Calculated properties

Sn3Sb2As (I4/mmm), neutral Sn vacancy (next to 1 As and 5 Sb), 30-atom cell by HSE06 → average DOS within approximately ±0.4 eV of the Fermi level 0.404 states/eV per atom
TbCoO3 (Pnma) by HSE06 → largest on-site spin moment 5.886 Bohr magnetons
ordered K0.5Rb1.5CuAuCl2Br4 (P-4m2) by r2SCANh (remark: doubtful: it includes the strain energy of another functional's geometry) → energy relative to the composition-weighted average of Rb2CuAuCl2Br4 and K2CuAuCl2Br4 in their I4/mmm forms 0.416 meV/atom
LaRu2Si2N(100) surface (I4/mmm), 6.1 Å slab by HSE06 (remark: doubtful: it includes the strain energy of another functional's geometry) → surface energy γ 2.10 J m-2
Ga4Al2As3Sb3 (P3m1) by LDA → calculated electronic gap between occupied and empty levels 0.000 eV
MgTiTa2O8 (C2), Nb substituting for Ti, 1 in 4 by PBEsol+DMFT → maximum PM-phase persistent d-shell moment 0.886 Bohr magnetons, largest instantaneous d-shell moment m_inst 1.525 Bohr magnetons
Y3Cu(110) surface (P4/mmm), 12.2 Å slab by PBEsol → electron work function 2.98 eV
Ti3CS (Cmcm), neutral C monovacancy, 30 atoms per supercell by PBEsol → average DOS within approximately ±0.4 eV of the Fermi level 0.519 states/eV per atom
Zn2InAsN4 (Pmn21) by r2SCAN → harmonic mean of the directional hole effective masses 0.463 m_e
Mg3CdZn2O6 (Pmm2), Al substitutional on Zn (site 1 of 2), substitution level 1/8 by HSE06 → calculated largest energy gap near the Fermi level 2.499 eV, calculated electronic gap between occupied and empty levels 0.000 eV
Mn2Fe2Co (I4/mmm), neutral Co antisite on the Fe site, 25-atom supercell, referenced to the pure elements by SevenNet-l3i5 (machine-learned potential) (remark: doubtful: it relaxed to a cell whose proportions differ from the given one's by over 8%) → ΔEf 0.34 eV
HfTi3C2N2 (R3m), (11-20) surface, 6.1 Å film by HSE12 → electron work function 3.25 eV
ZrPdSb (Pnma), (001) surface, 15.8 Å film by mBEEF → electron work function 3.77 eV
Sr3InCrO6 (R-3c), Si substituting for In, 1 in 4 by HSE06 (remark: not the ground state; doubtful: the moment doesn't fit the electron count, so bands are partly filled on this k-mesh) → calculated largest energy gap near the Fermi level 3.293 eV, calculated electronic gap between occupied and empty levels 0.000 eV, total spin moment per cell 12 Bohr magnetons, largest on-site spin moment 2.582 Bohr magnetons
CaLa2P, (11-20) film, about 8 Å thick (on the ordered crystal's own axes), with Mg for the outermost Ca by r2SCAN → average DOS within approximately ±0.2 eV of the Fermi level 1.173 states/eV per atom
Fe5Si(10-10) surface (P-3m1), 13.6 Å slab by HSE06 (remark: doubtful: it includes the strain energy of another functional's geometry) → surface energy γ 2.18 J m-2
Zr2CoNi (P21/m) by EAM (force field) (remark: doubtful: it relaxed to a cell whose proportions differ from the given one's by over 8%) → mean atomic volume 16.0 Å³/atom
Rh3Sn4, film, in (100) orientation,, thickness t ≈ 12 Å by rVV10 (remark: doubtful) → average DOS within approximately ±0.2 eV of the Fermi level 0.488 states/eV per atom
PbCdSn2Se4 (C2/m) by PBEsol → ΔEf -0.46 eV atom⁻¹
Zn3SSe2 (Cm), neutral Se monovacancy (site 4 of 4), 36-atom supercell, referenced to the pure elements by r2SCAN+D3(BJ) → ΔEf 3.79 eV
Ni3In(0001) surface (P63/mmc), 6.2 Å slab by HSE06 → calculated bandgap 0.00 eV [experiment: bulk Ni3In (P63/mmc): band gap 0 eV (a metal, no gap)]
Pd2AgCuIn (R3m), neutral Ag monovacancy, 35 atoms per supercell by PBEsol → average DOS within approximately ±0.4 eV of the Fermi level 0.553 states/eV per atom
Ti3Ru2Au (P4/mmm) by PET-OMat-S (machine-learned potential) → stiffness matrix element C44 69.39 GPa, Poisson's ratio from the Hill-averaged bulk and shear moduli 0.328, longitudinal wave velocity of the polycrystalline aggregate 5.223 km/s, S-wave velocity of the polycrystalline material 2.643 km/s, θD from the mean sound velocity 353.3 K
HfTi4Al2C3 (R-3m), neutral C monovacancy (next to 3 Hf and 3 Ti), 40-atom supercell, referenced to the pure elements by r2SCAN+SOC (remark: doubtful: it includes the strain energy of another functional's geometry) → ΔEf 2.84 eV